First-principles data

| Compound | Space group | Case | Functional | Remark | Result | experiment |
|---|---|---|---|---|---|---|
| La9ErO15 | P1, triclinic | - | HSE06 | 4f levels left out | calculated band gap 5.32 eV | - |
| Ag4Zn3Al2 | P-1, triclinic | - | r2SCAN, from the Fermi surface | - | mean plasma frequency 6.86 eV | - |
| (11-26) Si2BP surface | R3m, rhombohedral | - | r2SCAN | - | surface energy 1.03 J/m2 | - |
| (110) Zr4Cu3 surface | I4/mmm, tetragonal | - | r2SCAN | - | surface energy 1.73 J/m2 | - |
| Ni2TiSi | Fm-3m, cubic | - | r2SCAN | - | formation energy -0.64 eV/atom | - |
| Sc2BiO | P4/nmm, tetragonal | - | PBEsol | - | resistivity at 300 K of a square wire 8 nm wide, with spin-orbit coupling 46.3 μΩ cm | - |
| Na2GeO3 | Cmc21, orthorhombic | - | HSE06 | - | volume 13.9 Å³/atom | volume = 13.78 Å³/atom (diffraction) |
| CaAl2O4 | P21 | wavelength: 193, thickness: 2000, diameter: 50, bias: 3, gap: HSE06, bands: semilocal | a photodiode's simulation (drift-diffusion, with HSE06's gap and AMSET on r2SCAN's bands) | - | photodiode bandwidth 0.14 GHz; quantum efficiency at 193 nm 67 %; bandwidth-efficiency product 0.09 GHz; saturation current density 43.8 A/cm² | - |
| MgGaF5 | C2221, orthorhombic | temperature: 300 | HSE06 | - | lattice thermal conductivity in its best direction at 300 K by the Boltzmann equation in HSE06 6.06 W/(m K); mean lattice thermal conductivity with one isotope of each element at 300 K by the Boltzmann equation in HSE06 5.29 W/(m K); share of the heat-carrying phonons' scattering that is by four-phonon collisions at 300 K by the Boltzmann equation in HSE06 5.2 %; free path beyond which half of the heat is carried at 300 K by the Boltzmann equation in HSE06 31.6 nm; lattice thermal conductivity along a at 300 K by the Boltzmann equation in HSE06 4.96 W/(m K); lattice thermal conductivity along b at 300 K by the Boltzmann equation in HSE06 4.81 W/(m K) | - |
| In2ZrSe3 | P21/m, monoclinic | - | HSE06 | - | calculated band gap 0.37 eV | - |
| Tm4S3 | Cmmm, orthorhombic | - | phonons alone in r2SCAN, at 300 K | - | mean free path of electrons at 300 K in r2SCAN, with any correction for spin-orbit coupling 5.4 nm; phonon-limited resistivity at 300 K 43.23 μΩ cm | - |
| Li2CuO2 | Immm, orthorhombic | - | time-dependent r2SCAN | - | main peak of electron energy loss by TDDFT 22.5 eV | - |
| (211) Ag5Zn4 surface | I4/mmm, tetragonal | - | r2SCAN | - | surface energy 0.98 J/m2 | - |
| ordered Mg0.5Zn0.5SiP2 | I-4, tetragonal | - | r2SCANh | - | calculated band gap 2.07 eV | - |
| CdGa4As4Se | R3m, rhombohedral | - | r2SCAN | - | volume 23.8 Å³/atom | - |
| TiNbCu | P4/nmm, tetragonal | - | r2SCAN | - | volume 15.4 Å³/atom | - |
| Ni2FePdO6 | R3, rhombohedral | - | r2SCAN+U | - | volume 10.0 Å³/atom | - |
| ordered CuGaTe0.5Se1.5 | C2, monoclinic | - | r2SCAN | - | volume 23.1 Å³/atom | - |
| PtAs | P21/c, monoclinic | - | r2SCAN with spin-orbit coupling | - | band gap by r2SCAN with spin-orbit coupling 0.00 eV | - |
| (112) Hf2CoAl8 surface | P4/mmm, tetragonal | nonmagnetic calculation | r2SCAN | - | surface energy 1.53 J/m2 | - |
| SrBi3O6 | R-3, rhombohedral | - | r2SCAN | - | formation energy -1.53 eV/atom | - |
| (10-1) Fe13Ge2 surface | C2/m, monoclinic | - | r2SCAN | - | surface energy 2.31 J/m2 | - |
| CrP3O9 | Cc | - | HSE06, on the structure from r2SCAN+U | - | electronic permittivity 2.75 | - |
| orthorhombic BeSiN2 | Pna21, orthorhombic | - | r2SCAN | - | lattice thermal conductivity in r2SCAN at 300 K in the best direction 146.64 W/(m K) | - |